Calculated properties

According to LDA, tetragonal MgS in #136 has a V/N of 23 Å³ per atom. Experimentally, MgS (Fm-3m) has a volume of 17.61 Å³/atom (diffraction).